Computed values

IrNb3 (Pm-3n)
functional: AM05
longitudinal sound velocity: 5.74 km s⁻¹
shear sound velocity: 3.06 km s⁻¹
Debye temperature: 396 K
lab value: Debye temperature = 377 K (calorimetric, specific heat)

tungsten oxytetrafluoride (P-1)
functional: vdW-DF-cx
lattice parameter a: 5.282 Å
lattice parameter b: 8.794 Å
unit-cell edge length c: 8.830 Å
α: 112.07 degrees
beta: 92.66 degrees
γ: 92.74 degrees

spinel zinc cobaltite
functional: revPBE+D3
highest Γ-point phonon frequency including LO-TO splitting: 692 1/cm

bixbyite-type thulium(III) sulfide
functional: RPBE
formation energy from the elements: -2.03 eV atom⁻¹

FeGeO6H6 (P1)
functional: HSE06+D3
remark: D3 may have made this false
computed smallest valence-to-conduction band separation at the same k-point: 3.56 eV

spinel V2FeO4
functional: HSE06+D3
remark: D3 may have made this false
computed smallest valence-to-conduction band separation at the same k-point: 2.01 eV

AuSrSi3 (I4mm)
functional: LDA
formation energy from the elements: -0.48 eV atom⁻¹

sphalerite-type copper(I) fluoride
functional: vdW-DF3-opt2
computed band gap: 0.00 eV

B1 silver bromide
functional: OFR2
zone-center transverse-optic mode frequency ωTO: 87.5 1/cm
lab value: zone-centre TO phonon = 79.6 cm⁻¹ (rock-salt)

mercuric fluoride (Fm-3m)
functional: r2SCAN0
lattice parameter a: 5.509 Å
lab value: a = 5.537 Å

CrB-type nickel monoboride
functional: BLYP
lattice parameter a: 3.050 Å
lattice parameter b: 7.386 Å
unit-cell edge length c: 3.003 Å
lab value: a = 2.925, b = 7.396, c = 2.966 Å (diffraction, on the paper's own axes)

diiron arsenide (P4/nmm)
functional: LDA
C33: 390 GPa
C44: 29.8 GPa
C66: 88.0 GPa

K4GeP4S12 (C2/c), structure relaxed with r2SCAN+rVV10
functional: TASK
computed band gap: 2.93 eV
lab value: K4GeP4S12 (monoclinic): band gap = 3.0 eV (single crystal)

CsCl-type thallium bromide (Pm-3m)
functional: LAK
volume per atom: 34.2 A^3/atom
lab value: volume = 31.52 Å³/atom (diffraction)

manganese phosphorus triselenide (R-3), structure relaxed with r2SCAN+rVV10
functional: HISS
computed band gap: 2.89 eV
lab value: band gap = 2.29 eV (295 K, optical transmission)

orthorhombic calcium stannate
functional: r2SCAN
formation energy from the elements: -2.50 eV atom⁻¹

Rh (Fm-3m)
functional: PBE
shear modulus of a randomly oriented polycrystal: 153 GPa
Young's modulus (isotropic average): 383 GPa
aggregate Poisson's ratio: 0.254
C11: 412 GPa
C12: 182 GPa
C13: 182 GPa
lab value: shear modulus = 150 GPa (fcc, 293 K), Young's modulus = 386 GPa (fcc), Poisson's ratio = 0.26 (polycrystal, 295 K), C11 = 413 GPa (fcc, 300 K), C12 = 193.5 GPa (single crystal, 300 K)

vanadyl molybdate (P4/n)
functional: MS2
lattice parameter a: 6.613 Å
unit-cell edge length c: 4.355 Å
lab value: a = 6.608, c = 4.265 Å

SrLiBO3 (P2_1/c), with r2SCAN cell and atomic positions
functional: HISS
computed band gap: 7.16 eV
lab value: SrLiBO3 (P21/c): optical gap = 5.81 eV (powder, Gd-doped phosphor study, sol-gel, diffuse reflectance)

B3 beryllium telluride, with r2SCAN cell and atomic positions
functional: HSE06
computed smallest valence-to-conduction band separation at the same k-point: 4.48 eV
lab value: smallest direct gap = 4.2 eV

orthorhombic thulium orthoferrite
functional: LDA
lattice parameter a: 5.419 Å
lattice parameter b: 7.137 Å
unit-cell edge length c: 4.917 Å
lab value: a = 5.576, b = 7.584, c = 5.251 Å (diffraction, on the paper's own axes)

zincite (zinc oxide)
functional: r2SCANh
computed band gap: 2.15 eV
lab value: band gap = 3.3 eV (298 K)

rock-salt RbCl (Fm-3m)
functional: revPBE
bulk modulus: 11 GPa
lab value: bulk modulus = 16 GPa (polycrystal, 298 K)

Mn2Nb (P6_3/mmc)
functional: MS2
spin moment at the Nb site: 0.15 Bohr magnetons
spin moment at the Mn site: 2.04 Bohr magnetons

gallium tribromide (P2_1/c)
functional: HSE06+D3
formation energy from the elements: -0.91 eV atom⁻¹
lab value: GaBr3 (phase not stated): formation enthalpy = -386.6 kJ/mol (298 K)

iridium(III) sulfide (Pbcn)
functional: PBE0
computed band gap: 2.51 eV

elpasolite cesium silver indium chloride, structure relaxed with r2SCAN+rVV10
functional: CAM-B3LYP
computed smallest valence-to-conduction band separation at the same k-point: 5.14 eV

rock-salt SrS (Fm-3m)
functional: LAK
lattice parameter a: 6.080 Å
lab value: a = 6.02 Å (298 K)

rubidium metaborate (R-3c)
functional: BLYP
volume per atom: 17.8 A^3/atom
lab value: volume = 16.12 Å³/atom (293 K, diffraction)

calcite calcium carbonate (R-3c)
functional: RPBE
static k value: 8.9
lab value: static permittivity = 8 (calcite, typical rounded value, at MHz to GHz)

post-perovskite calcium iridate
functional: r2SCAN
shear modulus of a randomly oriented polycrystal: 82.3 GPa
Young's modulus (isotropic average): 214 GPa
aggregate Poisson's ratio: 0.301
C11: 417 GPa
C12: 102 GPa
C13: 77.5 GPa

chromium hexacarbonyl (Pnma)
functional: revPBE+D3
remark: D3 may have made this false
volume per atom: 15.6 A^3/atom
lab value: volume = 15.90 Å³/atom (diffraction)